{"compound": "FeO2", "space_group": "#162", "lab value": "FeO2 (P1): volume = 14.21 Å³/atom (diffraction)", "method": "r²SCAN", "volume [Å³ per atom]": 9.2}
{"compound": "BeNa2P2O7", "space_group": "#5", "method": "HSE", "volume [Å³ per atom]": 12.9}